Simulation summary

L21 GaZrCo2 / r2SCAN / modulus of elasticity in shear 89.3 GPa / Young's modulus (Y) 224 GPa / Poisson ratio (ν) 0.26 / ρ_calc 8.29 g cm⁻³ / B 153 GPa / universal anisotropy index A^U 0.10
NiCoMg (Amm2) / r2SCAN / modulus of elasticity in shear 61.5 GPa / Young's modulus (Y) 159 GPa / Poisson ratio (ν) 0.29 / ρ_calc 6.03 g cm⁻³ / B 127 GPa / universal anisotropy index A^U 0.16
GaPdLa (Pnma) / r2SCAN / modulus of elasticity in shear 22.7 GPa / Young's modulus (Y) 62.5 GPa / Poisson ratio (ν) 0.38 / ρ_calc 8.03 g cm⁻³ / B 83.3 GPa / universal anisotropy index A^U 0.84
Al2Ga2NiY (Cmcm) / r2SCAN / modulus of elasticity in shear 59.5 GPa / Young's modulus (Y) 148 GPa / Poisson ratio (ν) 0.24 / ρ_calc 5.56 g cm⁻³ / B 96.2 GPa / universal anisotropy index A^U 0.35
zirconium germanate (I4_1/amd) / r2SCAN / modulus of elasticity in shear 89.2 GPa / Young's modulus (Y) 235 GPa / Poisson ratio (ν) 0.32 / ρ_calc 5.35 g cm⁻³ / B 210 GPa / universal anisotropy index A^U 1.1; vs experiment: ZrGeO4 (I41/a): bulk modulus = 238 GPa (high-pressure angle-dispersive powder X-ray diffraction)
Al9AgSc2 (P4/mmm) / r2SCAN / modulus of elasticity in shear 49.7 GPa / Young's modulus (Y) 127 GPa / Poisson ratio (ν) 0.27 / ρ_calc 3.61 g cm⁻³ / B 93.2 GPa / universal anisotropy index A^U 0.19
arsenic triselenide (P-1) / r2SCAN+rVV10 / modulus of elasticity in shear 6.4 GPa / Young's modulus (Y) 17.1 GPa / Poisson ratio (ν) 0.33 / ρ_calc 4.63 g cm⁻³ / B 15.6 GPa / universal anisotropy index A^U 8.1; vs experiment: As2Se3 (amorphous): shear modulus = 8 GPa, bulk modulus = 14 GPa; As2Se3 (amorphous, glass): Young's modulus = 18.3 GPa, Poisson's ratio = 0.288, density = 4.64 g/cm³
Ga2Pd3Mg2 (C2/m) / r2SCAN / modulus of elasticity in shear 24.5 GPa / Young's modulus (Y) 68.1 GPa / Poisson ratio (ν) 0.39 / ρ_calc 7.34 g cm⁻³ / B 104 GPa / universal anisotropy index A^U 6.5
C18H18Cu3N18Na2O6 (P-1) / r2SCAN+rVV10 / modulus of elasticity in shear 6.3 GPa / Young's modulus (Y) 16.5 GPa / Poisson ratio (ν) 0.31 / ρ_calc 1.96 g cm⁻³ / B 13.2 GPa / universal anisotropy index A^U 4.3
Zn2Nb3N (P4_132) / r2SCAN / modulus of elasticity in shear 121 GPa / Young's modulus (Y) 304 GPa / Poisson ratio (ν) 0.25 / ρ_calc 8.28 g cm⁻³ / B 204 GPa / universal anisotropy index A^U 0.02
V6Fe4Mg3O24 (P-1) / r2SCAN+U / modulus of elasticity in shear 46.3 GPa / Young's modulus (Y) 120 GPa / Poisson ratio (ν) 0.29 / ρ_calc 3.55 g cm⁻³ / B 93.8 GPa / universal anisotropy index A^U 0.32
Mo2W4VNb (P-4m2) / r2SCAN / modulus of elasticity in shear 121 GPa / Young's modulus (Y) 317 GPa / Poisson ratio (ν) 0.31 / ρ_calc 14.1 g cm⁻³ / B 275 GPa / universal anisotropy index A^U 0.22
Hf4Zr (R-3m) / r2SCAN / modulus of elasticity in shear 44.8 GPa / Young's modulus (Y) 117 GPa / Poisson ratio (ν) 0.31 / ρ_calc 11.8 g cm⁻³ / B 101 GPa / universal anisotropy index A^U 1.1
La6Sb3TeSe2 (C2/m) / r2SCAN+rVV10 / modulus of elasticity in shear 34.6 GPa / Young's modulus (Y) 87.7 GPa / Poisson ratio (ν) 0.27 / ρ_calc 6.34 g cm⁻³ / B 62.8 GPa / universal anisotropy index A^U 2.0
CaPtSi (Pnma) / r2SCAN / modulus of elasticity in shear 42.2 GPa / Young's modulus (Y) 112 GPa / Poisson ratio (ν) 0.33 / ρ_calc 7.82 g cm⁻³ / B 110 GPa / universal anisotropy index A^U 0.28
GaAg2YS4 (P1) / r2SCAN / modulus of elasticity in shear 16.9 GPa / Young's modulus (Y) 45.3 GPa / Poisson ratio (ν) 0.34 / ρ_calc 4.64 g cm⁻³ / B 47.4 GPa / universal anisotropy index A^U 0.79